Simulation summary

TiHfCu2Ge4 in P4mm, #99, on the lattice of TiTaCu2Ge4
functional: r²SCAN
bulk resistivity at room temperature: 24.7 micro-ohm cm

BaHgIn3 in I-4m2
functional: GGA-PBEsol
bulk elastic modulus: 42 GPa

Mg5VO6 in C2/m, #12
functional: r²SCAN
conduction-band effective mass: 0.36 m_e

Ta2Nb3TiC6 in P3m1
functional: r²SCAN
crystal density: 9.540 g/cc
nearest-neighbor distance averaged over all atoms: 2.220 Å
unit cell dimension a: 3.150 Å
unit cell dimension c: 15.41 Å
average distance from the Ti site to its 6 nearest neighbors: 2.203 Å

Ca2LaNbO6 in C2/m, #12
functional: GGA-PBEsol
transverse acoustic velocity vT in polycrystalline form: 3.239 km/s
Debye temperature from elastic constants: 448.5 K

Ru7Al in Fmm2, #42
functional: TM
mean density of states in a window of roughly ±0.2 eV centred on EF: 0.943 states/eV per atom

CdZn2SeTe2 in I-4m2, #119
functional: LAK
calculated smallest direct gap: 1.581 eV

LaAuSe2 in C2/m, #12, -3% biaxial strain in the (001) plane, other dimensions held
functional: r²SCAN
total (electronic + ionic) dielectric constant: 14.1

WCoPt in Imm2, #44
functional: OFR2
calculated energy gap: 0.00 eV

Mg5Au in P4/mmm, on the lattice of Mg5Ni
functional: GGA-PBEsol
c-axis resistivity scaling figure of merit (ρ0λ): 10.35 10⁻¹⁶ Ω m²

Sr2CaLaIr in P4/mmm, #123
functional: BLYP
mean density of states in a window of roughly ±0.2 eV centred on EF: 0.706 states/eV per atom

Sc3Zn2Ga in P-3m1, #164, +1.6% biaxial strain in the (0001) plane
functional: HSEsol+SOC
V/N: 18.7 Å³ per atom

Cs2OsO2F4 in C2/m, #12, -2.4% uniaxial strain along [001]
functional: HSE06
calculated smallest direct gap: 3.176 eV

BaLuO6I in P312, #149, +1% biaxial strain in the (0001) plane
functional: MACE-MPA-0 (machine-learned potential)
E_strain: 2.146 meV per atom
mean in-plane normal stress in the tension-positive convention: 1.980 GPa

NiPb4 in Fmmm
functional: r²SCAN
mean density of states in a window of roughly ±0.4 eV centred on EF: 0.565 states/eV per atom
maximum zone-centre vibrational frequency of the computational cell: 132.9 cm-1

GaAlN2 in Cm, #8, +0.75% uniaxial strain along [100]
functional: r²SCAN+D4
mean electronic dielectric constant ε∞: 4.772
n∞ (orientational average): 2.184
lab value: Al0.5Ga0.5N (alloy, P63mc): electronic permittivity 4.4 (film, in the basal plane, infrared ellipsometry)

AlSCl in C2/m
functional: rev-vdW-DF2
min. optical phonon freq. at Γ (imag. as negative): 71.50 cm-1
lattice thermal conductivity at 300 K, averaged over x, y and z: 3.055 W m⁻¹ K⁻¹
isotopically pure lattice thermal conductivity κ_pure at 300 K, averaged over x, y and z: 3.102 W m⁻¹ K⁻¹

TaNi2Ga in P4/mmm, #123
functional: LDA
V/N: 12.5 Å³ per atom
lab value: TaNi2Ga (Fm-3m): volume 13.05 Å³/atom (diffraction)

Zn3CdS4 in P-43m, #215
functional: r²SCAN+D3(BJ)-ATM
formation energy: -0.97 eV per atom

LiTi2C in R3m, #160
functional: HSE06
min. optical phonon freq. at Γ (imag. as negative): 119.1 cm-1

TaTiCN in Pmm2, #25
functional: RPA@r²SCAN
formation energy: -0.72 eV per atom

In4SbAs3 in Pm-3m, #221
functional: GGA-PBEsol
V/N: 23.9 Å³ per atom

ZnAl2O4 spinel in Fd-3m, #227, -2.25% uniaxial strain along [110], other dimensions held
functional: mBEEF
calculated smallest direct gap: 4.961 eV

Rb3At2IBr3Cl3 in Cm, #8
functional: GGA-PBEsol
Debye temperature from elastic constants: 91.90 K

Ca2N2S in C2/c, #15
functional: LDA
remark: doubtful: it includes the strain energy of another functional's geometry
formation energy: -1.40 eV per atom

NaYSeTe in I212121, +1.6% biaxial strain in the (001) plane
functional: r²SCAN
total (electronic + ionic) dielectric constant: 11.1

SrC2 in P42/mnm, #136
functional: r²SCAN+rVV10
remark: without LO-TO splitting
maximum zone-center phonon frequency (no LO-TO splitting): 1935 cm-1
lab value: SrC2 (I4/mmm): highest zone-centre phonon 1850 cm⁻¹ (powder)

RbNa2TeH in P4/mmm
functional: LDA
calculated smallest direct gap: 2.349 eV

Sc2GaAlN4 in P2/m, #10
functional: TM
hole eff. mass (directional harmonic avg.): 0.555 m_e

TiZrInGa in P4mm, #99
functional: r²SCAN
bulk resistivity at room temperature: 20.1 micro-ohm cm

InB3N2Sb2 in P-4m2, #115
functional: r²SCAN
min. optical phonon freq. at Γ (imag. as negative): -570.5 cm-1

Ti3Ag in Pm-3n, #223, -3% biaxial strain in the (001) plane
functional: OFR2
mean density of states in a window of roughly ±0.2 eV centred on EF: 1.137 states/eV per atom
E_strain: 27.47 meV per atom
mean in-plane normal stress in the tension-positive convention: -8.945 GPa